DFT results

formula, symmetry, case, method, result, experimental value
Cu₂P₄Sr₃Zn₂, "P-3m1, no. 164", -, r²SCAN+rVV10, average volume per atom 20.3 Å^3/atom, -
F₆LiLuRb₂, "Fm-3m, no. 225", -, TASK, calculated E_g^dir − E_g (TASK) 0.00 eV, -
Rb3Li3Sb2, R-3m, -, HSE06, calculated band-gap energy 1.63 eV, -
Co₃Pd, "P6₃/mmc, no. 194", -, r2SCAN, magnetization M 1.50 μB per atom, -
AgF₆Rh, "P4₂/mcm, no. 132", -, r²SCAN+rVV10, ΔE_f -1.56 eV per atom, -
As₅Ge₂K₃Mn₁₀, "P4mm, no. 99", -, r2SCAN, magnetization M 0.00 μB per atom, -
Tl2PdF4, P4/mmm, -, HSE06, calculated minimum direct energy gap 3.81 eV, -
Rh₂RuZn₅, "Pnma, no. 62", -, r²SCAN+rVV10, modulus of rigidity 57 GPa; Young's modulus 155 GPa, -
N₂SnSr, "I-42d, no. 122", -, PBE0, calculated band-gap energy 2.92 eV, -
Br₂Cl₂K₂Pd, "C2, no. 5", -, r2SCAN, ΔE_f -1.45 eV per atom, -
BaNNi₂, "Cmcm, no. 63", -, "the learned potential PET-OMATPES, at its own relaxed structure and not DFT's", equilibrium volume predicted by a machine-learned interatomic potential 17.79 Å^3/atom; formation energy ΔE_f with structures relaxed and evaluated by a machine-learned interatomic potential -0.232 eV per atom; MLIP energy above competing phases (MLIP-relaxed structures) 231 meV atom⁻¹, -
BeIr, "Pm-3m, no. 221", -, r2SCAN, magnetization M 0.00 μB per atom, -
Ag₂HgSiTe₄, "I-42m, no. 121", -, r²SCAN+rVV10, magnetization M 0.00 μB per atom, -
Ba(IO3)2, P-3, -, r²SCAN+rVV10, magnetization M 0.00 μB per atom, -
AsCuMn, "P4/nmm, no. 129", -, r2SCAN, D_calc 6.50 g/cm3; atomisation energy per atom 3.54 eV per atom, -
BLiO₂, "P3₁21, no. 152", -, r2SCAN, average volume per atom 7.0 Å^3/atom, BLiO2 (P21/c): volume 9.26 Å³/atom (diffraction)
Mg₂P₂Zn, "P3m1, no. 156", -, LAK, magnetization M 0.00 μB per atom, -
FeO₂Tl, "Ima2, no. 46", -, r²SCAN+U+rVV10, ΔE_f -1.33 eV per atom, -
KB6, Pm-3m, -, PBE, calculated band-gap energy 0.00 eV, -
EuO₃Si, "P2₁2₁2₁, no. 19", -, r2SCAN, calculated minimum direct energy gap 0.42 eV, -
AlCo₃Fe₄O₁₂, "R3c, no. 161", -, r²SCAN linear response, magnon bandwidth from linear-response theory 98 meV; Weiss temperature from linear-response exchange parameters -721 K; spin-wave velocity (linear response) 28.0 km s⁻¹, -
Bi2CoIrSe2, P21, -, "a Pourbaix diagram (r²SCAN+rVV10, with tabulated energies of ions and oxides)", "maximum fraction of atoms other than O and H dissolved or released as gas at pH 7 between −0.7 and 0.7 V 50 %; PBR based on oxygen-containing solid products at the largest decomposition driving force (pH 7, −0.7 to 0.7 V) 1.0; maximum aqueous decomposition free energy ΔG_pbx between −0.7 and 0.7 V at pH 7 0.60 eV per atom", -
AsMgRb, "P6₃/mmc, no. 194", -, r²SCAN+rVV10, modulus of rigidity 19.8 GPa; Young's modulus 48.1 GPa, -
Mn2O(PO4), I41/amd, -, PBE, D_calc 3.93 g/cm3; energy relative to the most stable decomposition products 10 meV atom⁻¹; atomisation energy per atom 5.21 eV per atom; density of states at the Fermi energy 0.20 per eV per atom, -
Ca₂MoN₃, "C2/m, no. 12", -, PBE, average volume per atom 16.8 Å^3/atom, -
SrZnGeH2, P3m1, -, r2SCAN, modulus of rigidity 45.3 GPa; Young's modulus 105 GPa, -
Cl₈CrNa₅, "Cmmm, no. 65", -, r²SCAN+U+rVV10, D_calc 2.26 g/cm3; energy relative to the most stable decomposition products 12 meV atom⁻¹, -
CsPaSe₃, "Pm-3m, no. 221", -, r2SCAN, ΔE_f -1.66 eV per atom, -
N₃RaU, "Pm-3m, no. 221", -, PBE, D_calc 10.00 g/cm3; atomisation energy per atom 5.59 eV per atom; density of states at the Fermi energy 0.68 per eV per atom, -
CdO₂Rb₂, "Pbcn, no. 60", -, r²SCAN+rVV10, incompressibility 46 GPa, -
GeIrNi, "Pnma, no. 62", spin-paired calculation, r2SCAN, D_calc 13.87 g/cm3; atomisation energy per atom 5.42 eV per atom; density of states at the Fermi energy 0.60 per eV per atom, -
F₆Rb₂Si, "P-3m1, no. 164", -, r2SCAN, ΔE_f -3.41 eV per atom, F6Rb2Si (Fm-3m): formation enthalpy -678.4 kcal/mol (298 K)